{"compound": "Ga4TeSe3", "space_group": "P3m1", "system": "+0.5% biaxial strain in the (0001) plane", "method": "PBE+D3(BJ)", "electron effective mass [electron masses]": 0.08}
{"compound": "Ca5Ge3H", "space_group": "I4/mcm", "method": "r2SCAN+D3(BJ)", "remark": "doubtful", "density of states within about 0.4 eV of the Fermi level [states/eV per atom]": 0.418}
{"compound": "CdZn3O4", "system": "sheet", "method": "GGA-PBEsol", "hole mass (harmonic mean over directions) [m_e]": 1.504}
{"compound": "ScBPAs", "space_group": "R3m, #160", "method": "MACE-MPA-0 (machine-learned potential)", "remark": "without LO-TO splitting", "highest zone-center phonon [cm⁻¹]": 517}
{"compound": "NdLaCrGa6", "space_group": "F-43m", "method": "GGA-PBE", "theoretical band gap [eV]": 0.00}
{"compound": "ZrSiC2", "space_group": "P3m1, #156", "system": "P3m1 ordered phase, 38% dissimilar pairs", "method": "GGA-PBE", "remark": "doubtful: it includes the strain energy of another functional's geometry", "energy relative to the P63mc order [meV/atom]": -39.03}
{"compound": "corundum-type Rh2O3", "system": "(0001) in-plane biaxial strain of +1.6%", "method": "SevenNet-0+D3(BJ) (machine-learned potential)", "energy relative to the unstrained cell [meV/atom]": 3.521, "mean in-plane stress, positive in tension [GPa]": 3.121}
{"compound": "TaInSn2O6", "space_group": "P4/mmm, #123", "method": "GGA-PBEsol", "remark": "doubtful: it includes the strain energy of another functional's geometry", "formation energy [eV per atom]": -1.81}
{"compound": "Sn2ZnCdO6", "space_group": "R3, #146", "system": "R3 ordered phase, 23% dissimilar pairs", "method": "PBEsol0", "theoretical band gap [eV]": 2.05}
{"compound": "Al4P2AsSb", "space_group": "R3m", "method": "r²SCAN", "theoretical band gap [eV]": 0.62}
{"compound": "TaTiPb2O6", "space_group": "P4/mmm, #123", "system": "+1.6% strain along [110], no Poisson relaxation", "method": "LDA", "remark": "doubtful", "magnetic moment [μB per atom]": 0.00}
{"compound": "Pb2HfTiO6", "space_group": "P4mm", "method": "GGA-PBE", "remark": "doubtful", "electron effective mass [electron masses]": 0.87}
{"compound": "ScTaO4", "space_group": "Cmc21", "method": "r²SCAN", "volume [Å³ per atom]": 12.7}
{"compound": "zinc-blende ZnS", "space_group": "F-43m", "system": "+0.5% biaxial strain in the (001) plane", "experiment": "unstrained ZnS (F-43m): volume = 19.78 Å³/atom (diffraction)", "method": "GGA-PBEsol", "volume [Å³ per atom]": 19.3}
{"compound": "Cd2GeSiN4", "space_group": "P21, #4", "method": "GGA-PBEsol", "mean distance from the Cd site to its 4 nearest neighbours [Å]": 2.260}
{"compound": "Sr2TiMnO6", "space_group": "P4/mmm", "method": "GGA-PBEsol", "remark": "not the ground state", "formation energy [eV per atom]": -2.83}
{"compound": "SnBaF6", "space_group": "R-3, #148", "system": "(0001) in-plane biaxial strain of +1.5%", "method": "LDA", "theoretical smallest direct gap [eV]": 5.107}
{"compound": "wurtzite InP", "space_group": "P63mc", "experiment": "InP (P63mc): band gap = 1.42 eV (nanostructure, 300 K, photoluminescence)", "method": "HSE", "theoretical band gap [eV]": 1.11}
{"compound": "argutite (GeO2)", "experiment": "volume = 9.26 Å³/atom (diffraction)", "method": "MACE-MPA-0 (machine-learned potential)", "volume [Å³ per atom]": 9.7}
{"compound": "ordered GaP0.5Sb0.5", "space_group": "P-4m2, #115", "system": "(001) in-plane biaxial strain of +1.5%", "method": "LAK", "remark": "doubtful: the cell may not be fully relaxed", "volume [Å³ per atom]": 26.0}
{"compound": "schuetteite (Hg3SO6)", "space_group": "P3121, #152", "system": "(0001) in-plane biaxial strain of +1.2%", "experiment": "unstrained Hg3SO6 (schuetteite, P3121): density = 8.18 g/cm³ (synthetic, specific gravity); unstrained Hg3SO6 (P3121): a = 7.043, c = 10.017 Å", "method": "r2SCAN+D3(BJ)", "lattice constant a [Å]": 7.183, "lattice constant c [Å]": 9.860, "density [g/cm³]": 8.253, "mean distance to the nearest neighbour [Å]": 1.799, "shortest distance from O to its first shell of neighbours [Å]": 1.474, "longest distance from O to its first shell of neighbours [Å]": 2.154}
{"compound": "In5Y2N7", "space_group": "R-3m, #166", "method": "WC", "electron effective mass [electron masses]": 0.12}
{"compound": "TiNb3O8", "space_group": "C2/m, #12", "method": "MACE-MPA-0 (machine-learned potential)", "shear modulus (Hill average) [GPa]": 71.52, "Young's modulus (Hill average) [GPa]": 192.9}
{"compound": "Sn2Si3Ge5", "space_group": "I-4m2", "system": "-1.5% biaxial strain in the (100) plane", "method": "WC", "energy relative to the unstrained cell [meV/atom]": 4.879, "mean in-plane stress, positive in tension [GPa]": -2.070}
{"compound": "ordered InSb0.5As0.5", "space_group": "P4mm, #99", "method": "PBE+D3(BJ)", "lowest optical phonon at the zone centre (negative if imaginary) [cm⁻¹]": 44.31}
{"compound": "Sb2SeTe2", "system": "sheet, +1.5% uniaxial strain along a shortest lattice vector, other dimensions held", "method": "PBE0@PBE", "remark": "doubtful", "ionization energy [eV]": 5.57}
{"compound": "ZnMg2CdTe4", "space_group": "P-42m, #111", "system": "uniaxially strained by -1% along [100]", "method": "HSE06@PBE", "theoretical band gap [eV]": 2.36}
{"compound": "Cr2CsO6", "space_group": "Fd-3m, #227", "method": "optB86b-vdW", "density of states within about 0.4 eV of the Fermi level [states/eV per atom]": 0.456, "spin polarisation near the Fermi level [%]": 64.13, "largest spin moment on one atom [μB]": 0.539}
{"compound": "ordered Ta0.4Nb0.6As", "space_group": "C2/m, #12", "method": "r²SCAN", "density [g/cm³]": 8.957, "mean distance to the nearest neighbour [Å]": 2.596, "lattice constant a [Å]": 12.61, "lattice constant b [Å]": 3.429, "lattice constant c [Å]": 9.404, "β of the conventional cell [°]": 112.2}
{"compound": "GeSb2Se4", "system": "2D form", "method": "LDA", "remark": "doubtful", "work function [eV]": 5.10}
{"compound": "In2Ga2N3As", "space_group": "Pm", "system": "+0.75% uniaxial strain along [100]", "method": "GFN1-xTB (tight binding)", "volume [Å³ per atom]": 17.0}
{"compound": "GaAlAsSb", "space_group": "R3m", "system": "on the lattice of GaAlPSb", "method": "GGA-PBE", "theoretical smallest direct gap [eV]": 0.495}